Benchmark for rock-salt ZnO (Fm-3m)

Bulk modulus. Calculations give 209.1 GPa with DFT (LDA), 171.8 GPa with PET-OMAD-S (machine-learned potential), 193 GPa with DFT (r2SCAN), 187.7 GPa with DFT-PBEsol, 216 GPa with LDA+U, 199.6 GPa with PBEsol+D3(BJ), 182.9 GPa with vdW-DF-cx, 169 GPa with PBE+U, 182.6 GPa with MACE-MPA-0 (machine-learned potential), 169.5 GPa with optB88-vdW, 178.2 GPa with PBE+D3(BJ), 179.2 GPa with SevenNet-l3i5+D3(BJ) (machine-learned potential), 165.6 GPa with DFT-PBE and 199 GPa with r²SCAN+rVV10. Experiment gives 202.5 GPa (powder, 300 K, high-pressure X-ray diffraction), 191 GPa (powder, 300 K, X-ray P-V-T Birch-Murnaghan fit) and 194 GPa (powder, 300 K, high-pressure X-ray diffraction).

Density. Calculations give 6.96 g/cm³ with r²SCAN+U, 6.955 g/cm³ with DFT (r2SCAN), 6.7 g/cm³ with B3LYP, 6.92 g/cm³ with hybrid DFT (HSE06), 6.93 g/cm³ with PBE0, 6.764 g/cm³ with rev-vdW-DF2, 6.62 g/cm³ with DFT-PBE, 7.02 g/cm³ with r²SCAN+rVV10, 7.034 g/cm³ with r²SCAN+D3(BJ), 7.165 g/cm³ with DFT (LDA), 6.827 g/cm³ with PBE+D3(BJ), 7.01 g/cm³ with r²SCANh and 6.923 g/cm³ with DFT-PBEsol. In the lab it is 6.91 g/cm³ (rock salt).

Lattice constant a. Calculations give 4.217 Å with DFT (LDA), 4.274 Å with DFT-PBEsol, 4.251 Å with r²SCAN+D3(BJ), 4.274 Å with hybrid DFT (HSE06), 4.307 Å with rev-vdW-DF2, 4.338 Å with DFT-PBE, 4.278 Å with DFT (r2SCAN) and 4.294 Å with PBE+D3(BJ). Experiment gives 4.28 Å (rock salt, high-pressure allotrope), 4.275 Å (rocksalt, powder, 298 K, quenched to 1 bar, X-ray diffraction) and 4.27 Å (rock salt, 298 K, high-pressure phase, extrapolated to zero pressure, high-pressure X-ray diffraction).